[DD-r²SCANH+SOC] Al4O4I3Br in #8, lattice fixed to that of Sc4O4I3Br: computed smallest direct gap = 3.782 eV
[HSE06] Nb2V2C3 in #160: density of states within about 0.2 eV of the Fermi level = 0.403 states/eV per atom
[LDA] K3TlBr4 in #221: hole mass (harmonic mean over directions) = 0.284 m_e, energy of mixing from KBr and TlBr in the Fm-3m structure = -5.481 meV/atom
[HSE06] Pb3SrNb2O9 in #164: lowest optical phonon at the zone centre (negative if imaginary) = -132.0 cm⁻¹
[optB88-vdW] PdPtTe2 in #12: volume = 23 Å³ per atom
[PBEsol] In3Al3PSb5 in P3m1: formation energy = -0.1 eV per atom
[PBEsol+D3(BJ)] CsLiSnBr6 in #149: electron effective mass = 0.71 electron masses
[LDA] Ba2Sr2Cu in P4/mmm: volume = 44 Å³ per atom
[HSE06] Si2MoVN4 in #156: formation energy = -0.5 eV per atom
[r2SCAN] Pb3MgSnTe5 in #160: elastic constant C13 = 32.49 GPa, elastic constant C33 = 68.01 GPa, elastic constant C44 = 33.87 GPa, Poisson's ratio (Hill average) = 0.266, longitudinal speed of sound in a polycrystal = 3.272 km/s, transverse speed of sound in a polycrystal = 1.847 km/s
[r²SCAN+rVV10] Sc2Au4ZnGa in #123, lattice fixed to that of Sc2Rh4ZnGa: density of states within about 0.2 eV of the Fermi level = 0.393 states/eV per atom
[bond-order (force field)] CdTe (cadmium(II) telluride), +2% equibiaxial strain in (110): energy relative to the unstrained cell = 5.464 meV/atom, mean in-plane stress, positive in tension = 1.272 GPa
[PBEsol] Nb4GeC2Sb in #187: formation energy = -0.6 eV per atom
[PET-OMAD-S+D3(BJ) (machine-learned potential)] HfTa2O7 in Pa-3: bulk modulus = 45 GPa
[HSE06] AlSb (aluminium antimonide), under uniaxial strain of +2% in the [110] direction, other dimensions fixed (remark: without LO-TO splitting): highest zone-center phonon = 316 cm⁻¹; vs experiment: unstrained AlSb (F-43m): highest zone-centre phonon 319 cm⁻¹ (infrared reststrahlen reflectivity)
[r²SCAN+D3(BJ)] Ca3MgO4 in #65, under uniaxial strain of +1.6% in the [001] direction, other dimensions fixed: lowest optical phonon at the zone centre (negative if imaginary) = 118.7 cm⁻¹, mean electronic relative permittivity = 3.478, long-wavelength refractive index (mean over directions) = 1.865
[LDA] Pb4Zn2S3Se3 in #156 (remark: without LO-TO splitting): highest zone-center phonon = 303 cm⁻¹
[PBEsol] Al3NP2 in #156: lowest optical phonon at the zone centre (negative if imaginary) = 87.20 cm⁻¹
[MACE-MPA-0 (machine-learned potential)] LaAg4In in #216: lowest optical phonon at the zone centre (negative if imaginary) = 50.53 cm⁻¹
[optB88-vdW] Tl2In3Cl2Br3 in #8: formation energy = -1.1 eV per atom
[r2SCAN] TaPt2 in #71, at 6 gigapascals: lattice constant a = 2.810 Å, lattice constant b = 3.900 Å, lattice constant c = 8.470 Å, density = 20.43 g/cm³, mean distance to the nearest neighbour = 2.775 Å, shortest distance from Ta to its first shell of neighbours = 2.775 Å
[HSE06] AlBAsSb in #25, under uniaxial strain of +4.5% in the [001] direction, other dimensions fixed: computed band gap = 0.0 eV
[r2SCAN] Na4H2O2BrCl in #6: volume = 16 Å³ per atom
[HSEsol] Ba2OS in #166: computed band gap = 2.9 eV